According to PBE+D3(BJ), Bi2Sb2S3Te3 in Cm, no. 8 has an a of 7.170 angstrom, a b lattice parameter of 4.131 angstrom and a unit-cell parameter c of 19.17 angstrom.

At the HSE06 level, a (0001)-oriented h-BN-type magnesium oxide surface (12.7 Å film) shows a computed bandgap energy of 4.81 eV. Measurements on bulk MgO (Fm-3m) find a band gap of 7.8 eV.

According to r2SCAN, In5AlAsNSb4 in Pm, no. 6 has an average nearest-neighbor distance around As (CN = 4) of 2.641 angstrom and an average nearest-neighbor distance around N (CN = 4) of 2.310 angstrom.

According to LDA, an atomically thin sheet of rhombohedral molybdenum diselenide (1 layer) has a CBM effective mass of 0.55 m_0.

At the MACE-MPA-0+D3(BJ) (machine-learned potential) level, a neutral vacancy on the selenium sublattice (site 2 of 7) in W4SSe7 in P3m1, no. 156 (36-atom cell, from the pure elements) shows an energy of formation of 2.99 eV.

At the PET-OMAD-S (machine-learned potential) level, the (001) face of karrooite (magnesium dititanate) in Cmcm, no. 63 (15.2 Å film) shows a surface energy γ of 1.28 J/m².

At the PET-OMat-S+D3(BJ) (machine-learned potential) level, neutral interstitial lithium in tungsten diselenide (WSe2) in P6_3/mmc, no. 194 (under -4.5% of biaxial strain in the (0001) plane, 24-atom cell, Se-rich) shows an energy of formation of -0.52 eV.

According to PBE, HfSnSe4 in Imma, no. 74 has a V/N of 27.5 Å^3/atom.

According to PET-OMat-S (machine-learned potential), KNi2S2 in I4/mmm, no. 139 has an enthalpy of formation of -0.59 eV atom⁻¹.

At the PBE level, a mercury substitutional on aluminum (site 1 of 2) in InGaAlP3 in P3m1, no. 156 (1 in 6) (remark: doubtful: it includes the strain energy of another functional's geometry) shows an energy of substitution of 2.18 eV.

According to PBEsol, TiMoN in I4_1md, no. 109 has an enthalpy of formation of -0.98 eV atom⁻¹.

According to WC, the (100) surface of Pt2GaSb in Pmn21 (5.7 Å film) has a density of electronic states g(E) within roughly 0.2 eV on either side of the Fermi level of 0.560 states/eV per atom.

According to HSE06@PBE, a neutral O vacancy (site 1 of 6) in In2GaAlO6 in Cm (30-atom cell) has a computed largest E_g near the Fermi energy of 2.420 eV and a computed HOMO-LUMO energy gap ΔE_HL of 2.420 eV.

At the r2SCAN level, SnPbGe6Te8 in Cm, no. 8 shows a harmonic mean of the directional hole effective masses of 0.218 m_0 and an energy relative to the composition-weighted average of SnGe3Te4 and PbGe3Te4 in their Cm forms of 0.390 meV/atom.

At the PET-OMAD-S (machine-learned potential) level, a (100)-oriented eta2-AlCu surface in C2/m, no. 12 (6.0 Å film) shows a surface energy γ of 1.52 J/m².

According to LDA, Ga substituting for Ge (site 1 of 4) in CoPd2NiGe4 in Pm (12.5% Ga) has a density of electronic states g(E) within roughly 0.4 eV on either side of the Fermi level of 0.345 states/eV per atom.

According to rSCAN, NaLiTaNbO6 in R3 (remark: doubtful: it includes the strain energy of another functional's geometry) has an enthalpy of formation of -2.81 eV atom⁻¹.

At the PBEsol level, RuNiSi2 in P2_1, no. 4 shows a shortest interatomic distance d_min of 2.352 angstrom.

At the optB88-vdW level, Sr2LaRuO6 in R-3, no. 148 (remark: doubtful: the gap is so narrow that the bands may be inverted) shows a CBM effective mass of 0.77 m_0.

At the SevenNet-l3i5 (machine-learned potential) level, neutral interstitial hydrogen in tetragonal molybdenum disilicide (27-atom cell, Si-rich) shows an energy of formation of 1.37 eV.

At the HSE06@PBE level, a (001)-oriented BaSiN2 surface in Cmce, no. 64 (7.7 Å film) shows an EA of 1.11 eV.

According to PBE, a (100)-oriented NbReSi4 surface in C2/m, no. 12 (4.0 Å film) has an avg. NN distance r_NN of 2.557 angstrom, a geometric slab thickness excluding atomic radii of 2.526 angstrom and a shortest interatomic distance d_min of 2.525 angstrom.

According to PBEsol, GdFe2Ge2 in I4/mmm, no. 139 has a density of electronic states g(E) within roughly 0.2 eV on either side of the Fermi level of 0.996 states/eV per atom, a spin polarisation near the Fermi level of 33.10 % and a maximum spin magnetic moment on a single atom of 6.815 μB.

At the MACE-MPA-0 (machine-learned potential) level, a neutral vacancy on the sulfur sublattice (site 3 of 4) in Mg6ZnS7 in R-3m, no. 166 (42-atom cell, from the pure elements) shows an energy of formation of 4.03 eV.

At the PBE+D3 level, the (001) surface of Au4Ag in C2/m (18.4 Å film) shows a work function φ of 4.93 eV.

At the PBE+D3 level, a neutral vacancy on the zinc sublattice (next to 3 Se and 1 Te) in Zn2HgSeTe2 in P3m1, no. 156 (24-atom cell) shows a computed largest E_g near the Fermi energy of 0.594 eV and a computed HOMO-LUMO energy gap ΔE_HL of 0.000 eV.

At the SevenNet-l3i5+D3(BJ) (machine-learned potential) level, a (001)-oriented α-cristobalite silica surface (7.1 Å film) shows a surface energy γ of 2.10 J/m². Experiment gives SiO2 (amorphous) a mean surface energy of 0.26 J/m² (296 K, total surface energy (enthalpy), heat of solution).

According to PBE, a chlorine substitutional on sulfur (site 1 of 5) in Hf3S5Se in P3m1, no. 156 (1 in 20) (remark: doubtful) has a net magnetic moment of the simulation cell (spin only) of 0.000 μB and a maximum spin magnetic moment on a single atom of 0.000 μB.

According to PBE, TaW in Cmmm, no. 65 has an a of 3.242 angstrom, a b lattice parameter of 4.622 angstrom, a unit-cell parameter c of 4.549 angstrom, a theoretical density of 17.77 g/cm³, an avg. NN distance r_NN of 2.793 angstrom and a shortest interatomic distance d_min of 2.793 angstrom.

At the revPBE+D3(BJ) level, a neutral vacancy on the cadmium sublattice in CdZn5 in P-6m2, no. 187 (24-atom cell) shows a density of electronic states g(E) within roughly 0.4 eV on either side of the Fermi level of 0.275 states/eV per atom.

At the LDA level, KCoNiIn9 in P-6m2, no. 187 shows a V/N of 22.4 Å^3/atom.

At the PBE level, Lu2GeSiO7 in Cm, no. 8 shows an enthalpy of formation of -2.97 eV atom⁻¹.